Task: estimate the MACE-MPA-0 (machine-learned potential) result for La₃AlO (space group P4/mmm, No. 123).
Answer: G_VRH 20.96 GPa, isotropic Young's modulus in the Voigt–Reuss–Hill (VRH) scheme 55.86 GPa, C11 84.44 GPa, C12 38.90 GPa, C13 50.84 GPa and C33 57.01 GPa

Q: What does SevenNet-0 (machine-learned potential) give for Ge₂BiSbSe₅ (space group Cm, No. 8) (uniaxial [100] strain of -1%)?
A: The softest optical mode frequency at q = 0 (negative if unstable) is -75.86 cm-1.

Task: estimate the DFT (LDA) result for La₂SeSCl₂ (space group Pmn2₁, No. 31).
Answer: calculated VBM–CBM gap 1.41 eV

Q: What does DFT-PBEsol give for Be₂SnPbPAs₃ (space group P1, No. 1)?
A: The cell volume per atom is 21.8 Å³/atom.

Task: estimate the MACE-MPA-0 (machine-learned potential) result for CaSe₂ (space group C2/c, No. 15) (remark: doubtful).
Answer: formation energy per atom -1.28 eV atom⁻¹

Task: estimate the DFT-PBEsol result for HfTaCu (space group I4mm, No. 107).
Answer: cell volume per atom 17.0 Å³/atom

Q: What does HSE12s give for BaMgB₂O₅ (space group C2, No. 5) (-0.5% equibiaxial strain in (100))?
A: The cell volume per atom is 13.0 Å³/atom.

Q: What does optB86b-vdW give for Fe₃NiB₂ (space group Fmm2, No. 42) (remark: doubtful: it includes the strain energy of another functional's geometry)?
A: The formation energy per atom is -0.29 eV atom⁻¹.

Q: What does PET-OMat-S (machine-learned potential) give for YSc₂In₃N₆ (space group P3m1, No. 156)?
A: The formation energy per atom is -0.80 eV atom⁻¹.

Task: estimate the r2SCAN+rVV10 result for SrCa₂LaNi (space group P4/mmm, No. 123) (-2.25% (100) biaxial strain, out-of-plane dimension fixed).
Answer: electronic density of states near the Fermi level (within about 0.2 eV) 0.707 states/eV per atom

Q: What does RPA@r2SCAN give for ZrGe₂O₆ (space group P3̄1m, No. 162)?
A: The formation energy per atom is -2.46 eV atom⁻¹.

Task: estimate the DFT-PBEsol result for Sc₂Cu₂S₂TeSe (space group Cm, No. 8).
Answer: cell volume per atom 20.0 Å³/atom

Q: What does vdW-DF3-opt1 give for wurtzite AlAs?
A: The cell volume per atom is 23.0 Å³/atom.
Experiment gives AlAs (F-43m) a volume of 22.67 Å³/atom (diffraction).

Task: estimate the DFT-r2SCAN result for AlRhF₆ (space group R3̄, No. 148) (uniaxial [11̄00] strain of -1.5%) (remark: without LO-TO splitting).
Answer: ω_max(Γ) 658 cm-1

Q: What does revM06 give for Mg3BN3 (space group P63/mmc) (-1% biaxial strain in the (0001) plane)?
A: The calculated VBM–CBM gap is 4.43 eV.

Q: What does HSEsol give for Zn₃SnSeTe₃ (space group P4/mmm, No. 123)?
A: The cell volume per atom is 24.0 Å³/atom.